Simulation summary

RhNbZr₂(110) surface in P4/mmm, no. 123 (7.0 Å thick film) was studied in r2SCAN meta-GGA, where its computed band gap equals 0.00 eV. Within HISS+SOC, CaBaSi(100) surface in Pnma, no. 62 (12.7 Å thick film) is found to have an ionization potential of 3.82 eV. Within DFT (PBEsol), magnesium substituting for nickel (Mg_Ni) in Ni₂PdSe₂ in C2/m, no. 12 (1 of 16 replaced) is found to have a substitution energy of -0.85 eV. Zinc substituting for mercury (Zn_Hg) (site 1 of 2) in Hg₂Cd₃MgTe₆ in P1, no. 1 (1 of 4 replaced) was studied in r2SCAN meta-GGA, where its lattice constant a equals 4.607 Å, its lattice constant b equals 7.971 Å, its lattice constant c equals 12.17 Å, its mean distance from the doped site to its 4 nearest neighbours equals 2.686 Å and its change in volume per atom equals -1.759 %. ScYMg(100) surface in P4/nmm, no. 129 (8.4 Å thick film) was studied in optB88-vdW, where its density of states within about 0.2 eV of the Fermi level equals 1.391 states/eV per atom. Within HSE06 hybrid DFT, TiCdTeO₆(112̄0) surface in P312, no. 149 (10.3 Å thick film) is found to have a surface energy of 1.12 J/m2. Within HSE06 hybrid DFT, Sn₂Pb₃SSe₄(100) surface in I4/mmm, no. 139 (4.2 Å thick film) is found to have an electron affinity of 3.17 eV. Within HSE06 hybrid DFT, a neutral sulfur vacancy defect (Vac_S) (site 2 of 2) in AgS₂ in P2/c, no. 13 (S-rich limit, 24-atom supercell) (remark: doubtful: it includes the strain energy of another functional's geometry) is found to have a formation energy of 1.14 eV. Within DFT-LDA, Ni₂CoSr(112̄0) surface in R3̄m, no. 166 (4.0 Å thick film) is found to have a work function of 3.70 eV. Within sX-LDA, the (100) surface of CsCdInP2 in C2/m (13.7 Å film) is found to have a computed smallest direct gap of 1.008 eV. Within r2SCAN meta-GGA, a neutral Si vacancy (site 2 of 4) in ZrMoSi4C6 in Pmm2 (48-atom cell) is found to have a mean outward shift of the defect site's first shell of neighbours of 0.225 Å and a largest shift of a host atom of 0.252 Å. Fe substituting for Si in Hf5Si3 in P63/mcm (1 in 12) was studied in r2SCAN meta-GGA (remark: doubtful), where its density of states within about 0.4 eV of the Fermi level equals 0.512 states/eV per atom, its net spin moment of the cell equals 2.582 μB and its largest spin moment on one atom equals 2.515 μB. A sheet of MoTe2 in P-6m2 (1 layer) was studied in rVV10, where its ionization potential equals 5.01 eV. As measured, MoTe2 (P63/mmc) has an ionisation energy of 4.9 eV ((0001) face, photoemission). Within optB86b-vdW, the (100) surface of ScTiN in Pnma (10.6 Å film) (remark: doubtful: it includes the strain energy of another functional's geometry) is found to have a surface energy of 1.96 J/m2. MgCr6P4 in P-6m2 was studied in r2SCAN meta-GGA (remark: doubtful: it relaxed to a cell whose proportions differ from the given one's by over 8%), where its density of states within about 0.4 eV of the Fermi level equals 0.678 states/eV per atom, its spin polarisation near the Fermi level equals 17.74 % and its largest spin moment on one atom equals 2.000 μB. Al₅Pd₆(001) surface in Immm, no. 71 (19.3 Å thick film) was studied in DFT-LDA, where its work function equals 4.97 eV. Within HSE06 hybrid DFT, a neutral indium vacancy defect (Vac_In) in InPt₅ in C2/m, no. 12 (supercell size: 36 atoms) is found to have a density of states within about 0.4 eV of the Fermi level of 0.751 states/eV per atom. Within SG4, palladium substituting for silicon (Pd_Si) in Ni₂HfSi₂ in I4/mmm, no. 139 (Pd doping level: 25%) is found to have a density of states within about 0.4 eV of the Fermi level of 0.707 states/eV per atom. Sn₂Ni₉Sb in P4/mmm, no. 123 was studied in r2SCAN meta-GGA, where its lattice constant a equals 3.688 Å and its lattice constant c equals 11.06 Å. A neutral vanadium vacancy defect (Va_V) (next to 6 N) in V₂Ti₃CN₄ in I4mm, no. 107 (50-atom supercell, referenced to the pure elements) was studied in DFT (PBEsol), where its formation energy equals 1.73 eV. Yttrium substituting for lutetium (Y_Lu) in BiLuSr₂O₆ in P2₁/c, no. 14 (1 of 4 replaced) was studied in r2SCAN meta-GGA, where its lattice constant a equals 5.867 Å, its lattice constant b equals 5.963 Å, its lattice constant c equals 10.19 Å, its mean distance from the doped site to its 6 nearest neighbours equals 2.228 Å and its change in volume per atom equals 0.580 %. Cu₂AgI₄ in I4̄, no. 82 was studied in GFN1-xTB (tight binding), where its density of states within about 0.4 eV of the Fermi level equals 1.460 states/eV per atom. Within AM05, Pt5SnP in P4/mmm is found to have a density of states within about 0.4 eV of the Fermi level of 0.375 states/eV per atom. Within HSE06 hybrid DFT, PdTiGe in P6̄m2, no. 187 (remark: doubtful: it includes the strain energy of another functional's geometry) is found to have a formation energy of -0.75 eV/atom. Within SCAN+rVV10, an ultrathin sheet of ZrSe₂I₂ in C2/m, no. 12 (4 ML) is found to have a computed smallest direct gap of 1.493 eV. Pt₂YMgSi₂(112̄0) surface in P3̄m1, no. 164 (4.2 Å thick film) was studied in HSE06 hybrid DFT, where its density of states within about 0.2 eV of the Fermi level equals 0.452 states/eV per atom. Zinc substituting for gallium (Zn_Ga) (site 5 of 5) in AlGa₅N₃As₃ in P3m1, no. 156 (1 of 15 replaced) was studied in DFT (PBEsol) (remark: doubtful: the cell isn't fully relaxed), where its density of states within about 0.4 eV of the Fermi level equals 0.118 states/eV per atom. Bismuth substituting for tin (Bi_Sn) in SnScBa₂O₆ in Fm3̄m, no. 225 (1 of 4 replaced) was studied in HSE06 hybrid DFT, where its density of states within about 0.4 eV of the Fermi level equals 0.542 states/eV per atom. Within r2SCAN meta-GGA, a neutral oxygen vacancy defect (Vac_O) in RaAs₂O₆ in P3̄1m, no. 162 (27-atom supercell, referenced to the pure elements) is found to have a formation energy of 4.04 eV. Tungsten substituting for titanium (W_Ti) (site 1 of 2) in MoTi₄C₅ in R3̄m, no. 166 (1 of 16 replaced) was studied in PET-MAD-S 1.6 (machine-learned potential), where its substitution energy equals 1.53 eV. Within HSE06 hybrid DFT, perovskite RuYO₃(100) surface (11.6 Å thick film) is found to have a computed band gap of 1.49 eV. Experimentally, bulk RuYO3 (Pnma) has a band gap of 0.07 eV (temperature dependence of resistivity). Ga₂InN₂As(112̄0) surface in P3m1, no. 156 (7.1 Å thick film) was studied in SevenNet-l3i5 (machine-learned potential), where its surface energy equals 0.48 J/m2.